Computed values

When TiMnRhSn (F-43m, cubic) is calculated with HISS (remark: without LO-TO splitting), the ω_max(Γ) is 274 cm-1. We ran PET-OMAD-S (machine-learned potential) on CdHgZn2Te4 (I-4, tetragonal) (remark: without LO-TO splitting) and found that its ω_max(Γ) is 183 cm-1. When YRu2Ga2C (P4/mmm, tetragonal) is calculated with DFT-PBEsol, the bulk elastic modulus is 178 GPa. We ran DFT-HSE06 on KCdP (P63/mmc, hexagonal) and found that its mean atomic volume is 28.2 A^3/atom. We ran AM05 on pyrite-type SnO2 and found that its mean atomic volume is 11.2 A^3/atom. As measured, SnO2 (P42/mnm) has a volume of 11.91 Å³/atom (diffraction). We ran DFT-HSE06 on PdAgCu (P3m1, trigonal) and found that its electronic density of states near the Fermi level (within about 0.2 eV) is 0.278 states/eV per atom and its mean Fermi speed is 10.17 10⁵ m/s. When SrGa2 (P63/mmc, hexagonal) is calculated with DFT-PBEsol, the D_calc is 5.387 g/cm^3, the ⟨dNN⟩ is 2.829 angstrom, the lattice constant a is 4.552 angstrom, the c-axis lattice parameter is 7.802 angstrom and the average of the 14 shortest interatomic distances from the Sr site is 3.369 angstrom. We ran rVV10 on SrPdTe (F-43m, cubic) (using the CaPdTe cell parameters) and found that its computed minimum direct band gap is 0.265 eV.